DFT results

Calculations on Sr2(VO)3(SeO3)5 (Pnma, orthorhombic) with revPBE (remark: it relaxed far from the starting structure) yield a volume per atom of 16 Å^3/atom. Experimentally, it has a volume of 14.57 Å³/atom (293 K, diffraction).
With r2SCAN+rVV10, we obtain for NiAs-type PtSn a volume per atom of 20 Å^3/atom. Experimentally, it has a volume of 19.78 Å³/atom (diffraction).
Calculations on LaB4 (P4/mbm, tetragonal) with revPBE yield a volume per atom of 11 Å^3/atom. Experiment gives LaB4 (P4/mbm) a volume of 11.21 Å³/atom (diffraction).
Calculations on YVO4 (I41/amd) with SCAN yield a volume per atom of 13 Å^3/atom. When it is measured, the volume is 13.28 Å³/atom (diffraction).
Calculations on CsCeCdSe3 (Cmcm, orthorhombic) with AM05 yield a volume per atom of 33 Å^3/atom. When it is measured, the volume is 32.91 Å³/atom (153 K, diffraction).
Calculations on Tl2CdSnSe4 (I-42m, tetragonal) with BLYP yield a volume per atom of 33 Å^3/atom.
Calculations on rocksalt CrN (Fm-3m, cubic) with vdW-DF3-opt2 yield a volume per atom of 9 Å^3/atom. In experiments on it, the volume is 8.92 Å³/atom (diffraction).
With r2SCAN, we obtain for C14 ScFe2 (P63/mmc, hexagonal) a volume per atom of 15 Å^3/atom. In experiments on ScFe2 (Fd-3m), the volume is 14.53 Å³/atom (diffraction).
With optB88-vdW, we obtain for rock-salt KBr (Fm-3m) a volume per atom of 35 Å^3/atom. In experiments on it, the volume is 35.94 Å³/atom (diffraction).
Calculations on Cs2ZnGe3S8 (P21/c, monoclinic) with revTPSS yield a volume per atom of 30 Å^3/atom. When Cs2ZnGe3S8 (P21/c) is measured, the volume is 27.55 Å³/atom (293 K, diffraction).
With PBEsol, we obtain for PrPt (Pnma) a volume per atom of 24 Å^3/atom.
With r2SCAN+D4, we obtain for NaCl-type LiBr a volume per atom of 20 Å^3/atom. Measurements on it find a volume of 20.81 Å³/atom (diffraction).